Simulation summary

NbWS4, sheet, +0.8% biaxial strain in its plane by r2SCAN => work function 6.10 eV
rock-salt zirconium monophosphide, under an applied pressure of 7.5 GPa by LDA => volume 16.8 Å³ per atom [measured: ZrP (Fm-3m) at ambient pressure: volume = 18.30 Å³/atom (diffraction)]
rhombohedral zinc germanium nitride (ZnGeN₂) (R3m) by PBE => lattice constant a 3.224 Å, lattice constant c 15.97 Å, density 5.753 g/cm³, mean distance to the nearest neighbour 1.892 Å
trigonal Pt₂Pd₃Ge₂Si₃ (P3m1), under an applied pressure of 2.5 GPa by r2SCAN => change in volume -1.979 %
trigonal Be₄CrAl (P-3m1) by PBE => formation energy -0.12 eV per atom
beta-CuBr (P63mc) by PBEsol => volume 22.0 Å³ per atom [measured: volume = 23.77 Å³/atom (diffraction)]
tetragonal AlGaN₂ (P4/mmm), +0.5% [110] uniaxial strain by PBE+D3(BJ) => energy relative to the unstrained cell 0.201 meV/atom, uniaxial stress, positive in tension 1.450 GPa
orthorhombic titanium orthosilicate (TiSiO₄) (Cmmm) by PBE => lattice constant a 6.296 Å, lattice constant b 6.360 Å, lattice constant c 2.805 Å, density 4.138 g/cm³, mean distance to the nearest neighbour 1.840 Å